Na2PdCl6 in R-3; vdW-DF-cx; effective mass of electrons: 1.49 m₀
ZrMo₂O₈ in P-3m1, +1% uniaxial strain parallel to [11-20]; r2SCAN+rVV10 (remark: doubtful: the cells may differ in a second way, such as a distortion that only some of them made, so their differences needn't come from the stated change); effective mass of electrons: 1.03 m₀
MgCdSn₂O₆ in R3; MS1; effective mass of electrons: 0.24 m₀
Mg₂TiO₄ in P-3m1, constrained to the Mg₂SiO₄ lattice; DFT (PBEsol); effective mass of electrons: 0.79 m₀
Pb₄MgSe₃Te₂ in R-3m; DFT (LDA); effective mass of electrons: 0.19 m₀
Sr2CaBi2 in Cmc21; hybrid DFT (HSE06); effective mass of electrons: 0.28 m₀
LiFeBr₂I₂ in C2, ε_biax = +0.75% in the (001) plane; DFT (PBEsol); effective mass of electrons: 4.86 m₀
RbKCu₄Cl₄I₂ in Pm, ε_biax = +4.5% in the (100) plane; hybrid DFT (HSE06); effective mass of electrons: 0.37 m₀
Sr4Hf3O10 in I4/mmm; DFT (r2SCAN); effective mass of electrons: 0.51 m₀
Sc2SSeTe in Pm; DFT (LDA) (remark: doubtful: the gap is so narrow that the bands may be inverted); effective mass of electrons: 0.40 m₀
Mg8SeTe7 in Fmm2, +1.5% biaxial strain in the (100) plane, other dimensions held; DFT (r2SCAN); effective mass of electrons: 0.20 m₀
BaAl2In2O7 in P63/m, at 4.5 GPa; TASK; effective mass of electrons: 0.45 m₀
BaSrRhH₅ in Imm2, -2.4% uniaxial strain parallel to [100]; EV93 (remark: doubtful); effective mass of electrons: 0.76 m₀
CTe₂ in P4₂/mnm; rVV10; effective mass of electrons: 0.57 m₀
cubic BaTiO₃, at 16 GPa; DFT (r2SCAN); effective mass of electrons: 0.59 m₀ [measured: BaTiO3 (phase not stated) at ambient pressure: electron mass = 10 m_e (smallest effective mass, slightly oxygen-deficient)]
SrTaNO2 in P4mm; HISS+SOC; effective mass of electrons: 0.51 m₀
Na₂MnSnTe₄ in P-4; TASK; effective mass of electrons: 1.25 m₀
NaBaTiBiO₆ in F-43m; hybrid DFT (HSE06); effective mass of electrons: 0.35 m₀
ZnTe in P-3m1; r2SCAN+D3(BJ); effective mass of electrons: 0.17 m₀ [measured: ZnTe (F-43m): electron mass = 0.13 m_e]
CH3SiNO in Pnma, on the lattice of CH3GeNO; r2SCAN+D3(BJ); effective mass of electrons: 1.05 m₀
HfGeN2O in Cc; DFT (r2SCAN); effective mass of electrons: 0.61 m₀
Rb3SbTe4 in I-43m; DFT (r2SCAN); effective mass of electrons: 0.51 m₀
AlB4N5 in I-4, +3% uniaxial strain along [001], other dimensions held; DFT (r2SCAN); effective mass of electrons: 0.41 m₀
C34H44 in P-1, at 3 GPa; rVV10 (remark: doubtful); effective mass of electrons: 2.20 m₀